| formula | symmetry | system | theory | remark | result | observed |
|---|---|---|---|---|---|---|
| MgCN2 | R-3m | - | evGW0@r²SCAN | - | calculated minimum direct band gap 7.022 eV | - |
| Ga2SiTe | I-42d | +2% uniaxial strain along [001], other dimensions held | TPSSh | - | calculated minimum direct band gap 1.461 eV | - |
| Cd4MgS5 | R3m | -3.6% biaxial strain in the (11-20) plane | mBJ | - | calculated minimum direct band gap 2.719 eV | - |
| Zn2Ge2P2SbAs | P1 | +2.4% biaxial strain in the (001) plane | TASK | - | calculated minimum direct band gap 1.038 eV | - |
| GaLiGe | F-43m | on the lattice of LiAlGe | HSE12s | - | calculated minimum direct band gap 0.772 eV | - |
| cristobalite-type GeO2 | P41212 | - | DFT-LDA | - | calculated minimum direct band gap 3.375 eV | GeO2 (rutile, P42/mnm): band gap 4.68 eV |
| GaN | R3m | -1.6% biaxial strain in the (0001) plane | HSE06 hybrid DFT | - | calculated minimum direct band gap 3.184 eV | unstrained GaN (2H, P63mc): band gap 3.39 eV (300 K) |
| N | Immm | at 6 GPa | r²SCAN+D4 | - | calculated minimum direct band gap 7.219 eV | N2 (Pa-3): optical gap 8.5 eV (film, 6 K, VUV absorption) |
| YSeO3F | P21/m | - | HISS | - | calculated minimum direct band gap 6.374 eV | - |
| AlGa4Sb3As2 | Imm2 | - | HSE06 hybrid DFT | - | calculated minimum direct band gap 0.824 eV; hole effective mass (harmonic mean over directions) 0.127 mₑ | - |
| AlP | P42/mnm | -1.5% uniaxial strain along [001] | HSEsol | - | calculated minimum direct band gap 2.756 eV | unstrained AlP (F-43m): smallest direct gap 3.62 eV (experimental value from Madelung's handbook) |
| PtZrHfS6 | P3m1 | - | HSE06+D3(BJ) | - | calculated minimum direct band gap 1.839 eV; hole effective mass (harmonic mean over directions) 0.724 mₑ; VRH shear modulus G 37.78 GPa; Young's modulus (Voigt–Reuss–Hill average) 91.28 GPa; C11 179.3 GPa; C12 38.59 GPa | - |
| SnZrCa2N4 | P2/m | at 2 GPa | r2SCAN meta-GGA | - | calculated minimum direct band gap 1.579 eV | - |
| AlSiP | R3m | +0.75% biaxial strain in the (11-20) plane | HSE06 hybrid DFT | - | calculated minimum direct band gap 2.584 eV | - |
| GaBiSbInO6 | R3 | at 2 GPa | GW (G0W0@HSE06) | - | calculated minimum direct band gap 4.749 eV | - |
| CdAgAsO4 | I-4 | on the lattice of AgZnAsO4 | M06 | - | calculated minimum direct band gap 3.719 eV | - |
| AlSi3C3N | Pm | on the lattice of GaSi3C3N | HSE06 hybrid DFT | - | calculated minimum direct band gap 4.310 eV | - |
| CsCuSe | Cmcm | - | WC | - | calculated minimum direct band gap 1.610 eV | - |
| InSbS4 | P2/m | -1% uniaxial strain along [010] | HSE06+D3 | - | calculated minimum direct band gap 1.627 eV; elastic strain energy 0.907 meV atom⁻¹; axial stress under uniaxial loading (tensile positive) -1.184 GPa | - |
| AlGa2BN4 | R3m | - | r²SCAN+SOC | - | calculated minimum direct band gap 3.332 eV | - |
| Bi2S2Se | Immm | - | HSE06 hybrid DFT | - | calculated minimum direct band gap 1.427 eV | - |
| orthorhombic PbCsBr3 | - | - | DFT-LDA | - | calculated minimum direct band gap 2.769 eV | - |
| Pb2ClF5 | I4mm | - | evGW0@PBEsol | - | calculated minimum direct band gap 4.549 eV | - |
| GaSiO3 | P-31m | +1.5% shear strain between [0001] and [11-20] | HSE06 hybrid DFT | - | calculated minimum direct band gap 5.439 eV | - |
| ZnBeSe2 | I-42d | - | TASK | - | calculated minimum direct band gap 4.053 eV | - |
| NaGeO6I | P312 | -2% biaxial strain in the (0001) plane | DFT (PBEsol) | - | calculated minimum direct band gap 3.047 eV | - |
| TlLi2SbO4 | I-42m | on the lattice of Li2TlAsO4 | HSE06 hybrid DFT | - | calculated minimum direct band gap 2.951 eV | - |
| CdMg3TeS3 | R3m | - | r²SCAN50 | - | calculated minimum direct band gap 4.915 eV | - |
| Li2Be2PSb | P4mm | - | HSEsol | - | calculated minimum direct band gap 1.422 eV; hole effective mass (harmonic mean over directions) 0.268 mₑ | - |
| SbP3O4F4 | P1 | on the lattice of SbAs3O4F4 | RS-DDH | - | calculated minimum direct band gap 6.144 eV | - |
| TlLi2AsI6 | R-3 | - | RS-DDH | - | calculated minimum direct band gap 2.931 eV | - |
| V2MgO6 | C2/m | - | HSE06 hybrid DFT | doubtful: a label or description may not fit the structure that was computed | calculated minimum direct band gap 4.340 eV | - |